Simulation summary

Compound & Symmetry & System & Functional & Result & expt. \\
\hline
Rb2CuCrCl6 & P-3m1 & spins 120° spiral & PBEsol & mean distance to the nearest neighbour 2.580 Å & - \\
Pt$_5$Au & P4/mmm, tetragonal & - & LDA & formation energy 0.02 eV per atom & - \\
AuPbBi & P3m1, trigonal & in the unit cell of AuSnBi & r2SCAN & density of states within about 0.2 eV of the Fermi level 0.439 states/eV per atom; mean Fermi velocity 11.54 10⁵ m/s & - \\
Rh$_3$PtCu$_4$ & P2/m, monoclinic & at p = 12 GPa & PBEsol+DMFT & largest lasting moment of a d shell in the paramagnet 0.183 μB; largest instantaneous moment of a d shell 1.264 μB; mass enhancement of the quasiparticles 1.153 & - \\
BeO & P4$_2$/mnm, tetragonal & +2% (100) biaxial strain & r2SCAN & hole mass (harmonic mean over directions) 3.447 m_e; median energy of the optical transitions 14.89 eV; energy relative to the unstrained cell 7.262 meV/atom; mean in-plane stress, positive in tension 8.374 GPa & - \\
Sr$_3$Mg$_2$Ag$_2$Bi$_4$ & P$\bar{3}$m1, trigonal & +2.4% (0001) biaxial strain & HSE06 & calculated band gap 0.00 eV & - \\
BaRu$_3$Cu$_2$ & P6/mmm, hexagonal & - & HSE06 & formation energy 0.43 eV per atom & - \\
CoPtNi$_2$Al$_4$ & I4mm, tetragonal & - & PET-OMat-S (machine-learned potential) & elastic constant C44 108.4 GPa; Poisson's ratio (Hill average) 0.356; longitudinal speed of sound in a polycrystal 5.443 km/s; transverse speed of sound in a polycrystal 2.571 km/s; elastic Debye temperature 369.3 K & - \\
SrSiOSe2 & P212121 & - & SOGGA & volume 22.5 Å³ per atom & - \\
L10 FeNi & P4/mmm, tetragonal & +1.2% [001] uniaxial strain & WC & net magnetic moment 1.57 μB per atom & unstrained Fe0.5Ni0.5 (alloy, Fm-3m): saturation moment per atom 1.65 μB (magnetisation) \\
C$_6$H$_{18}$B$_3$Cl$_6$N$_3$Ge$_3$ & R3c, rhombohedral & - & LDA & volume 12.0 Å³ per atom & - \\
HfTaCSi & R3m, rhombohedral & - & TPSS & density of states within about 0.2 eV of the Fermi level 0.641 states/eV per atom; mean Fermi velocity 3.973 10⁵ m/s & - \\
TlHBr$_2$ & I4/mcm, tetragonal & +1.5% shear, axes [110] and [001] & HSE06 & calculated band gap 3.46 eV & - \\
Ga3PAs2 & C2/m & C2/m order with 50% unlike pairs & r2SCAN & density of states within about 0.4 eV of the Fermi level 0.425 states/eV per atom & - \\
BaTiSe$_3$ & P4mm, tetragonal & - & AM05 & density of states within about 0.2 eV of the Fermi level 0.245 states/eV per atom & - \\
PdCo$_3$ & P6$_3$/mmc, hexagonal & ferromagnetic alignment & PBEsol+SOC & net magnetic moment 1.40 μB per atom & - \\